First-principles data

AlSb (space group F-43m) / PBEsol / incompressibility: 54 GPa [experimental value: bulk modulus 58.2 GPa]
cubic Mg₈SnGe₃ (space group Pm3̄m, #221) / PBEsol / incompressibility: 51 GPa
trigonal MgZnSe₂ (space group P3m1, #156) / PET-OMat-S (machine-learned potential) / incompressibility: 49 GPa
zinc-blende BeSe (space group F-43m), -2.25% biaxial strain in the (001) plane / PBEsol / incompressibility: 89 GPa [experimental value: unstrained BeSe (zinc blende (B3), F-43m): bulk modulus 92.2 GPa (powder, 300 K)]
tetragonal CdZn₂Se₃ (space group I4̄m2, #119) / PBEsol / incompressibility: 60 GPa
InGaBN3 (space group Imm2) / PET-OMat-S (machine-learned potential) / incompressibility: 190 GPa
hexagonal ZnCu (space group P6₃/mmc, #194) / PET-MAD-S 1.6 (machine-learned potential) / incompressibility: 115 GPa [experimental value: ZnCu (Pm-3m): bulk modulus 116.2 GPa (from measured elastic constants)]
rhombohedral RuNbCN (space group R3m, #160) / PBEsol / incompressibility: 270 GPa
tetragonal IrCu₂Al₃ (space group P4/mmm, #123) / PET-OMAD-S (machine-learned potential) / incompressibility: 151 GPa
rock-salt NaF (space group Fm-3m), at 3 GPa / PBEsol / incompressibility: 63 GPa [experimental value: NaF (Fm-3m) at ambient pressure: bulk modulus 51.4 GPa (4.2 K)]
hexagonal molybdenum phosphide / PBEsol / incompressibility: 238 GPa [experimental value: bulk modulus 213 GPa (WC-type hexagonal, powder, 300 K, high-pressure synchrotron XRD)]
L12 Pd₃Ti / PBEsol / incompressibility: 209 GPa
tetragonal In₂BP₂As (space group I4̄m2, #119) / PBEsol / incompressibility: 80 GPa
stishovite (SiO2) (space group P42/mnm), at 16 GPa / LDA / incompressibility: 386 GPa [experimental value: SiO2 (stishovite, P42/mnm) at ambient pressure: bulk modulus 314 GPa]
trigonal ZrNbSi (space group P3m1, #156) / PBEsol / incompressibility: 128 GPa
rock-salt barium oxide, pressurized to 1.5 GPa / PBEsol / incompressibility: 85 GPa [experimental value: BaO (Fm-3m) at ambient pressure: bulk modulus 68.5 GPa]
TiSiC2 (space group R3m) / PET-OMat-S (machine-learned potential) / incompressibility: 172 GPa
PtHg2 (space group P4/mmm) / PBEsol / incompressibility: 106 GPa
rhombohedral NaSbSe₂ (space group R3̄m, #166) / PBEsol / incompressibility: 39 GPa
trigonal YScAlN₃ (space group P3m1, #156) / PET-OMat-S+D3(BJ) (machine-learned potential) / incompressibility: 199 GPa
trigonal HfSiC₂ (space group P3m1, #156) / SevenNet-0 (machine-learned potential) / incompressibility: 196 GPa
tetragonal GaAlN₂ (space group P4/mmm, #123), ε_biax = -2.4% in the (001) plane / PBEsol / incompressibility: 275 GPa
Ta2VN3 (space group P-6m2) / PET-OMat-S (machine-learned potential) / incompressibility: 325 GPa
hexagonal lithium phosphide, ε_biax = +2% in the (112̄0) plane / PBEsol / incompressibility: 36 GPa [experimental value: Li3P (hexagonal Na3As-type, P63/mmc): bulk modulus 30 GPa (powder, 300 K, XRD pressure-volume data)]